First-principles data

* Pd-Au-Ag compound Pd2Au3Ag (C2/m, No. 12), (100) surface, 9.3-Å-thick slab: DFT-LDA computed band gap 0.00 eV
* AlNbO4 (Pbcn), (010) surface, 11.3 Å film: HSE computed band gap 4.26 eV
* HfVSe2Te2 (Pm, No. 6): GGA-PBE computed band gap 0.00 eV
* indium gallium sulfide (InGaS2) (P63mc, No. 186), freestanding sheet, thickness of 2 layers: RPBE+D3 computed band gap 1.49 eV
* cubic perovskite strontium zirconium trioxide: DFT-LDA computed band gap 3.18 eV
* Zn2SO (P4/mmm, No. 123), (110) surface, 9.5-Å-thick slab: GGA-PBEsol computed band gap 0.57 eV [expt.: ZnO0.5S0.5 (alloy): band gap = 2.6 eV (film)]
* cesium cadmium lead bromide (Cs4CdPb3Br12) (Im-3m, No. 229): HSE06@PBE computed band gap 2.17 eV
* delafossite PdCoO2 (R-3m), (11-20) surface, 8.6 Å film: PW91 computed band gap 0.00 eV [expt.: bulk PdCoO2 (R-3m): band gap = 0 eV (a metal, no gap)]
* titanium molybdenum silicide (TiMoSi2) (P21/m, No. 11): DFT-LDA computed band gap 0.00 eV
* InGaAsSb (R3m, No. 160), (11-20) surface, 4.4-Å-thick slab: GGA-PBE computed band gap 1.29 eV
* Ru4CuAg3 (R-3m): GGA-PBE computed band gap 0.00 eV
* rock-salt YN (Fm-3m), (110) surface, 3.4 Å film: GGA-PBEsol computed band gap 0.85 eV [expt.: bulk YN (Fm-3m): band gap = 1.5 eV]
* wurtzite zinc monosulfide (P63mc, No. 186): PBE0 computed band gap 4.04 eV [expt.: band gap = 3.91 eV (2H, 2 K, gap at Gamma)]
* BaCdSbF (P4/nmm, No. 129), (100) surface, 9.3-Å-thick slab: HSE06@PBE computed band gap 1.28 eV
* indium gallium aluminum phosphide (InGaAlP3) (Cm, No. 8): HSE06@PBE computed band gap 2.20 eV
* simple cubic germanium (Pm-3m, No. 221), (111) surface, 9.2-Å-thick slab: GGA-PBEsol computed band gap 0.00 eV